First-principles data

CoPt3Ni4Si8 (space group Cm) by PBEsol -> density of states within about 0.4 eV of the Fermi level 0.283 states/eV per atom
ZrTi9Ge6 (space group Amm2) by vdW-DF-cx -> density of states within about 0.4 eV of the Fermi level 0.718 states/eV per atom
Bi3Fe3S8 (space group R-3m) by PBEsol -> density of states within about 0.4 eV of the Fermi level 0.686 states/eV per atom, spin polarisation near the Fermi level -63.68 %, largest spin moment on one atom 3.476 μB
Lu2CoAl8 (space group P4/mmm), +0.75% shear, axes [100] and [001] by PBE -> density of states within about 0.4 eV of the Fermi level 0.316 states/eV per atom
SrZn2 (space group Imma), lattice parameters set to LaZn2 values by PBEsol -> density of states within about 0.4 eV of the Fermi level 0.580 states/eV per atom
VMo3S8 (space group Imm2) by PBE+D3(BJ) (remark: doubtful) -> density of states within about 0.4 eV of the Fermi level 0.244 states/eV per atom
Sc5PtSb3 (space group P63/mcm), +3% biaxial strain in the (0001) plane by PBE -> density of states within about 0.4 eV of the Fermi level 0.939 states/eV per atom, energy relative to the unstrained cell 19.86 meV/atom, mean in-plane stress, positive in tension 4.584 GPa
ScFeGe (space group P-62m), spins ferromagnetic by PBE -> density of states within about 0.4 eV of the Fermi level 0.954 states/eV per atom, spin polarisation near the Fermi level -44.70 %, largest spin moment on one atom 1.981 μB [measured: ScFeGe (hexagonal Fe2P-type, P-62m): ordered moment 0.53 μB (single crystal, for Fe, 4 K, single-crystal neutron diffraction)]